DFT results

| crystal | space group | case | theory | result | experimental value |
|---|---|---|---|---|---|
| SnAuCu | I4/mmm, #139 | - | DFT-r2SCAN | unit-cell parameter a 4.120 Å; c lattice constant 12.79 Å; density ρ 11.60 g/cm^3; average nearest-neighbor distance 2.685 Å; minimum distance from Au to its nearest neighbors 2.655 Å; distance from Au to its farthest first-shell neighbor 2.929 Å | - |
| Mg2SnF6 | P-62m, #189 | +1% axial strain in the [0001] direction | DFT-PBEsol | unit-cell parameter a 5.089 Å; c lattice constant 5.461 Å; density ρ 3.814 g/cm^3; average nearest-neighbor distance 2.055 Å; minimum distance from Sn to its nearest neighbors 2.445 Å; distance from Sn to its farthest first-shell neighbor 2.445 Å | - |
| TiBaS4 | C2/c, #15 | +2% isotropic strain within the (100) plane | DFT-r2SCAN | unit-cell parameter a 6.935 Å; b-axis lattice constant 17.15 Å; c lattice constant 5.813 Å; density ρ 3.027 g/cm^3; average nearest-neighbor distance 2.332 Å; minimum distance from S to its nearest neighbors 2.071 Å | - |
| CdBr2 | - | 2D form | DFT-r2SCAN | unit-cell parameter a 4.011 Å; average nearest-neighbor distance 2.797 Å; separation of the outermost nuclei along the surface normal 3.136 Å; minimum distance from Cd to its nearest neighbors 2.797 Å; distance from Cd to its farthest first-shell neighbor 2.797 Å | - |
| ScGaN2 | P3m1 | at 6 GPa | DFT-PBEsol | unit-cell parameter a 3.329 Å; c lattice constant 5.139 Å; density ρ 4.804 g/cm^3; average nearest-neighbor distance 1.962 Å; minimum distance from Ga to its nearest neighbors 1.925 Å; distance from Ga to its farthest first-shell neighbor 1.989 Å | - |
| SnZrPb2O6 | Pm, #6 | -0.75% isotropic strain within the (001) plane | DFT-r2SCAN | unit-cell parameter a 4.139 Å; b-axis lattice constant 4.094 Å; c lattice constant 8.354 Å; density ρ 8.451 g/cm^3; average nearest-neighbor distance 2.103 Å; minimum distance from O to its nearest neighbors 2.005 Å | - |
| AuMo2 | I4/mmm, #139 | at p = 15 GPa | DFT-r2SCAN | unit-cell parameter a 2.636 Å; c lattice constant 13.18 Å; density ρ 14.10 g/cm^3; average nearest-neighbor distance 2.636 Å; minimum distance from Au to its nearest neighbors 2.636 Å; distance from Au to its farthest first-shell neighbor 2.876 Å | - |
| TaAs2 | C2/m, #12 | +1% isotropic strain within the (001) plane | DFT-r2SCAN | unit-cell parameter a 9.462 Å; b-axis lattice constant 3.456 Å; c lattice constant 7.795 Å; density ρ 9.979 g/cm^3; average nearest-neighbor distance 2.617 Å; minimum distance from Ta to its nearest neighbors 2.669 Å | TaAs2 (C2/m): a = 9.329, b = 3.385, c = 7.753 Å (powder XRD, on the paper's own axes); unstrained TaAs2 (NbAs2 type, C2/m): density 10.34 g/cm³ (X-ray density, X-ray diffraction) |
| Zn5Cd3Se4Te4 | R3m, #160 | - | DFT-r2SCAN | unit-cell parameter a 4.275 Å; c lattice constant 84.69 Å; density ρ 5.539 g/cm^3; average nearest-neighbor distance 2.575 Å; minimum distance from Te to its nearest neighbors 2.627 Å; distance from Te to its farthest first-shell neighbor 2.821 Å | - |
| Co2Pt | Cmcm | spins parallel | DFT-PBEsol | unit-cell parameter a 7.855 Å; b-axis lattice constant 4.455 Å; c lattice constant 4.146 Å; density ρ 14.33 g/cm^3; average nearest-neighbor distance 2.519 Å | - |
| CaNb2O6 | C2/m | - | DFT-r2SCAN | unit-cell parameter a 9.999 Å; b-axis lattice constant 3.816 Å; c lattice constant 7.241 Å; density ρ 4.299 g/cm^3; average nearest-neighbor distance 1.915 Å; ∠(a, c) of the conventional cell 115.9 degrees | CaNb2O6 (orthorhombic, Pbcn): density 4.78 g/cm³ (single crystal, X-ray density, X-ray diffraction) |
| NiMn4C2As | P-6m2, #187 | +1.6% isotropic strain within the (11-20) plane | DFT-PBEsol | unit-cell parameter a 2.914 Å; c lattice constant 11.72 Å; density ρ 7.382 g/cm^3; average nearest-neighbor distance 2.093 Å; minimum distance from C to its nearest neighbors 1.938 Å; distance from C to its farthest first-shell neighbor 1.997 Å | - |
| Ni2Nb3TaSi4 | Cm, #8 | - | DFT-r2SCAN | unit-cell parameter a 8.527 Å; b-axis lattice constant 5.032 Å; c lattice constant 7.250 Å; density ρ 8.131 g/cm^3; average nearest-neighbor distance 2.412 Å; ∠(a, c) of the conventional cell 115.2 degrees | - |
| WHf2S2Se4 | P3m1, #156 | -1.2% axial strain in the [1-100] direction | rev-vdW-DF2 | unit-cell parameter a 3.449 Å; c lattice constant 19.79 Å; density ρ 7.437 g/cm^3; average nearest-neighbor distance 2.590 Å; minimum distance from W to its nearest neighbors 2.481 Å; distance from W to its farthest first-shell neighbor 2.497 Å | - |
| RuAg3F7 | Cm, #8 | - | DFT-PBEsol | unit-cell parameter a 8.637 Å; b-axis lattice constant 7.189 Å; c lattice constant 5.983 Å; density ρ 5.892 g/cm^3; average nearest-neighbor distance 2.020 Å; ∠(a, c) of the conventional cell 122.2 degrees | - |
| 211 MAX phase AlNb2C | - | - | DFT-r2SCAN | unit-cell parameter a 3.102 Å; c lattice constant 13.94 Å; density ρ 6.427 g/cm^3; average nearest-neighbor distance 2.354 Å | a = 3.1, c = 13.8 Å (MAX phase), density 6.5 g/cm³ (theoretical density from lattice parameters) |
| Rh4NiCu | P3m1 | -1.6% uniaxial strain along [0001] | DFT-PBEsol | unit-cell parameter a 2.664 Å; c lattice constant 12.47 Å; density ρ 11.57 g/cm^3; average nearest-neighbor distance 2.566 Å; minimum distance from Ni to its nearest neighbors 2.519 Å; distance from Ni to its farthest first-shell neighbor 2.664 Å | - |
| TiSe2 | R-3m, #166 | +0.8% isotropic strain within the (0001) plane | r2SCAN+D3(BJ) | unit-cell parameter a 3.563 Å; c lattice constant 18.61 Å; density ρ 5.011 g/cm^3; average nearest-neighbor distance 2.554 Å; minimum distance from Se to its nearest neighbors 2.554 Å; distance from Se to its farthest first-shell neighbor 2.554 Å | unstrained TiSe2 (hexagonal, P-3m1): density 5.26 g/cm³ |
| Ni2PdCu3Fe6 | P4/mmm, #123 | -1.5% isotropic strain within the (001) plane | DFT-PBEsol | unit-cell parameter a 2.490 Å; c lattice constant 21.95 Å; density ρ 9.143 g/cm^3; average nearest-neighbor distance 2.484 Å; minimum distance from Ni to its nearest neighbors 2.479 Å; distance from Ni to its farthest first-shell neighbor 2.490 Å | - |
| WSeTe | P1, #1 | - | rev-vdW-DF2 | unit-cell parameter a 6.776 Å; b-axis lattice constant 6.994 Å; c lattice constant 7.642 Å; density ρ 8.990 g/cm^3; average nearest-neighbor distance 2.625 Å | - |
| Co5Al6 | Immm | - | DFT-r2SCAN | unit-cell parameter a 4.002 Å; b-axis lattice constant 5.564 Å; c lattice constant 11.98 Å; density ρ 5.682 g/cm^3; average nearest-neighbor distance 2.425 Å; minimum distance from Al to its nearest neighbors 2.418 Å | - |
| RuCr8 | I4/mmm, #139 | -3% isotropic strain within the (001) plane | DFT-r2SCAN | unit-cell parameter a 8.293 Å; c lattice constant 2.904 Å; density ρ 8.597 g/cm^3; average nearest-neighbor distance 2.386 Å; minimum distance from Ru to its nearest neighbors 2.490 Å; distance from Ru to its farthest first-shell neighbor 2.904 Å | - |
| Sn4Rh5CoSc4 | Pm, #6 | - | DFT-PBEsol | unit-cell parameter a 7.619 Å; b-axis lattice constant 4.444 Å; c lattice constant 7.701 Å; density ρ 8.308 g/cm^3; average nearest-neighbor distance 2.668 Å; ∠(a, c) of the conventional cell 109.7 degrees | - |
| Y3Zn2Ga | P-3m1 | +2.4% biaxial strain in the (0001) plane | DFT-r2SCAN | unit-cell parameter a 5.163 Å; c lattice constant 6.128 Å; density ρ 5.484 g/cm^3; average nearest-neighbor distance 3.016 Å; minimum distance from Y to its nearest neighbors 2.993 Å; distance from Y to its farthest first-shell neighbor 3.620 Å | - |